Calculated properties

We ran DFT-r2SCAN on monoclinic intermetallic CoInPd4 (#6) and found that its magnetic moment per atom is 0.38 μB per atom. When monoclinic intermetallic HfNb4 (#12) is calculated with DFT-PBEsol (remark: without LO-TO splitting), the highest-frequency Γ mode without LO–TO splitting is 177 cm-1. We ran PET-MAD-S 1.6 (machine-learned potential) on trigonal VWCN (#156) and found that its cell volume per atom is 9.7 Å³/atom. When PbHg4Se2Te3 (C2/m) is calculated with v2-sregTM, the average DOS within approximately ±0.2 eV of the Fermi level is 0.332 states/eV per atom. We ran DFT-r2SCAN on KTlAu2I4 (I222) (-2.4% biaxial strain in the (010) plane) and found that its directionally averaged hole effective mass (harmonic mean) is 3.015 m_e, its strain-induced change in total energy is 2.404 meV/atom and its average of the two in-plane principal stresses (tension taken as positive) is -0.405 GPa. In experiments on P (Cmce), the volume is 19.03 Å³/atom (293 K, diffraction). When tetragonal P (#139) is calculated with HSE06+D3(BJ), the cell volume per atom is 14.4 Å³/atom. As measured, unstrained NaBeAs (P63/mmc) has a volume of 18.85 Å³/atom (diffraction). We ran DFT-PBEsol on NaBeAs (P63/mmc) (+2% biaxial strain in the (10-10) plane) and found that its cell volume per atom is 19.1 Å³/atom. When orthorhombic iron manganese silicide FeMn2Si2 (#71) is calculated with TM (remark: doubtful: it includes the strain energy of another functional's geometry), the enthalpy of formation is -0.32 eV atom⁻¹. When cubic intermetallic TiV4Mo (#216) is calculated with DFT-PBEsol, the Poisson's ratio (Voigt–Reuss–Hill average) is 0.417, the polycrystalline longitudinal elastic wave velocity vl is 5.954 km/s, the transverse elastic wave velocity in the polycrystal is 2.250 km/s and the Debye temperature ΘD from the average sound velocity is 315.1 K. We ran DFT-PBEsol on B2 FeSi and found that its cell volume per atom is 10.2 Å³/atom. We ran DFT-r2SCAN on orthorhombic strontium nickel oxide Sr3Ni2O5 (#65) and found that its magnetic moment per atom is 0.01 μB per atom. When monoclinic strontium carbide SrC2 (#12) is calculated with DFT-r2SCAN, the CBM effective mass is 0.53 m_e. We ran DFT-PBEsol on tetragonal intermetallic Co7Ga (#139) and found that its transverse elastic wave velocity in the polycrystal is 3.122 km/s and its Debye temperature ΘD from the average sound velocity is 473.1 K. We ran DFT-PBEsol on IrInS4 (P2/m) and found that its lowest zone-center optical phonon frequency (negative if imaginary) is 44.06 cm-1. We ran DFT-PBEsol on tetragonal rubidium nickel oxide Rb3NiO2 (#136) (spins antiparallel between neighbouring (001) planes) and found that its magnetic moment per atom is 0.00 μB per atom. We ran MACE-MPA-0 (machine-learned potential) on TiAuAg (I4mm) (remark: doubtful: the cell is unstable against strain in DFT) and found that its G_Hill is 46.55 GPa, its Hill-averaged Young's modulus is 125.8 GPa, its C11 is 160.4 GPa, its C12 is 145.4 GPa, its C13 is 102.6 GPa and its C33 is 245.2 GPa. We ran DFT-HSE06 on monoclinic YAl2BN4 (#10) and found that its computed electronic band gap is 1.37 eV. When monoclinic aluminum gallium telluride AlGaTe2 (#8) is calculated with DFT (LDA) (remark: doubtful), the CBM effective mass is 0.27 m_e. We ran LAK on rhombohedral cesium lead fluoride CsPbF3 (#161) and found that its computed Eg^dir is 4.235 eV. Experimentally, unstrained Co2B (I4/mcm) has a volume of 8.85 Å³/atom (diffraction). When tetragonal cobalt boride Co2B (#140) (biaxial ε∥ = -1.2%, (001) plane) is calculated with DFT-PBEsol, the cell volume per atom is 8.3 Å³/atom. We ran DFT-PBEsol on tetragonal intermetallic GaBi (#87) and found that its average DOS within approximately ±0.2 eV of the Fermi level is 0.479 states/eV per atom. When tetragonal intermetallic Mn3Pd5 (#123) (spins antiparallel between neighbouring (110) planes) is calculated with BEEF-vdW, the magnetic moment per atom is 0.00 μB per atom. When SrLaPt2P2 (P-3m1) (-2% biaxial strain in the (0001) plane) is calculated with DFT-r2SCAN, the average DOS within approximately ±0.2 eV of the Fermi level is 0.261 states/eV per atom and the average of the two in-plane principal stresses (tension taken as positive) is -5.793 GPa. We ran DFT-PBEsol on tetragonal intermetallic Mg3WPd12 (#123) (at 12 gigapascals) and found that its computed electronic band gap is 0.00 eV. We ran PET-MAD-S 1.6 (machine-learned potential) on rhombohedral Ge4Se3Te (#160) (remark: without LO-TO splitting) and found that its highest-frequency Γ mode without LO–TO splitting is 231 cm-1. When rhombohedral Al5P4As (#166) is calculated with MACE-MPA-0 (machine-learned potential), the G_Hill is 46.74 GPa, the Hill-averaged Young's modulus is 120.3 GPa, the C11 is 156.1 GPa, the C12 is 63.72 GPa, the C13 is 65.56 GPa and the C33 is 147.2 GPa. When trigonal calcium bismuth oxide CaBi2O6 (#162) is calculated with DFT-r2SCAN (remark: doubtful: two programs disagree under PBEsol), the computed electronic band gap is 1.53 eV. We ran HSE06+BSE on monoclinic tantalum niobium oxide TaNbO5 (#8) (strained +4.5% in shear between [001] and [010]) and found that its Eb (lowest direct exciton) is 0.690 eV, its lowest bright exciton energy is 3.798 eV and its 589 nm refractive index with excitonic contributions included is 2.132. We ran HSEsol on orthorhombic C2Cl2FNS (#19) (biaxial ε∥ = +2.4%, (001) plane) and found that its computed electronic band gap is 5.15 eV. We ran DFT-r2SCAN on trigonal strontium magnesium platinum silicide SrMgPt2Si2 (#164) and found that its enthalpy of formation is -0.91 eV atom⁻¹. We ran DFT-PBEsol on hexagonal barium gold phosphide BaAuP (#187) and found that its average DOS within approximately ±0.2 eV of the Fermi level is 0.159 states/eV per atom. We ran DFT-PBEsol on orthorhombic strontium copper oxide SrCu2O3 (#59) (-1% strain applied along the [001] axis) and found that its unit cell dimension a is 3.924 Å, its lattice constant b is 11.45 Å, its lattice parameter c is 3.465 Å, its crystallographic density Dx is 5.606 g cm⁻³, its average nearest-neighbour interatomic distance is 2.006 Å and its distance from copper to the closest atom in its first coordination shell is 1.884 Å.